Computed values

Within r²SCAN+rVV10, NbAu5 (Cmmm) is found to have an atomic volume of 17.4 Å3/atom.
Mg2CdSc6In3 (C2/m, No. 12) was studied in DFT (r2SCAN), where its electronic DOS in a window of about ±0.4 eV centered on the Fermi energy equals 0.799 states/eV per atom.
ScAuS2 (R3m, No. 160) was studied in hybrid DFT (HSE06), where its calculated band gap Eg equals 1.46 eV.
Within hybrid DFT (HSE06), WGe2 (tungsten digermanide) (I4/mmm, No. 139) is found to have a calculated band gap Eg of 0.00 eV.
Within PET-MAD-S 1.6 (machine-learned potential), zircon-type lanthanum vanadate is found to have a direction-averaged lattice contribution to the thermal conductivity at room temperature of 6.810 W/mK, a 300 K lattice thermal conductivity (LTC) transverse to the c axis of 5.503 W/mK, a lattice thermal conductivity in the c direction at room temperature of 9.422 W/mK and an isotropic average of the lattice thermal conductivity tensor at room temperature in the absence of isotopic disorder of 6.815 W/mK.
TaMoRuPt (Pmmm, No. 47) was studied in hybrid DFT (HSE06), where its electronic DOS in a window of about ±0.2 eV centered on the Fermi energy equals 0.588 states/eV per atom and its average Fermi velocity equals 6.660 10⁵ m/s.
LuTi2InC (P4/mmm, No. 123) was studied in PET-OMat-S (machine-learned potential) (remark: without LO-TO splitting), where its ω_max(Γ) equals 578 cm-1.
BaCdO2 (P3121, No. 152) was studied in r²SCAN+rVV10, where its CBM effective mass equals 0.42 m_e.
ordered Zn0.2Mg0.8Se0.4Te0.6 (I-4m2, No. 119) was studied in DFT-PBEsol, where its incompressibility equals 43 GPa.
Within PET-OMAD-S (machine-learned potential), ordered Mg0.5Hg0.5Se0.5Te0.5 (R3m, No. 160) is found to have a lowest optical phonon frequency at Γ (imaginary shown as negative) of 20.78 cm-1.
Within DFT-PBEsol, LaSe2 (lanthanum diselenide) (P21/c, No. 14) is found to have a calculated band gap Eg of 0.00 eV. In experiments on LaSe2 (P21/c), the band gap is 1.06 eV (film, optical transmission).
NbVW2 (F-43m, No. 216) was studied in DFT-PBEsol, where its lowest optical phonon frequency at Γ (imaginary shown as negative) equals 179.3 cm-1 and its electron mean free path at room temperature equals 11.32 nm.
Within DFT-PBEsol, RbBa2TaO5 (Immm, No. 71) (remark: doubtful) is found to have a CBM effective mass of 1.53 m_e.
Na2TiTeO6 (R-3, No. 148) was studied in hybrid DFT (HSE06), where its a-axis lattice constant equals 5.359 Å, its lattice parameter c equals 13.18 Å, its density equals 4.827 g/cm3 and its average nearest-neighbour interatomic distance equals 1.998 Å.
LiNbOsGe (F-43m, No. 216) was studied in N12, where its harmonic mean of the directional hole effective masses equals 0.475 m_e, its modulus of rigidity (Hill average) equals 97.04 GPa, its Hill Young's modulus EH equals 251.0 GPa, its elastic stiffness constant C11 equals 281.9 GPa and its elastic stiffness constant C12 equals 162.4 GPa.
Within r²SCAN+D3(BJ)-ATM, MgBeH2F2 (C2) is found to have an average high-frequency dielectric constant of 1.889 and a long-wavelength index of refraction (isotropic average) of 1.375.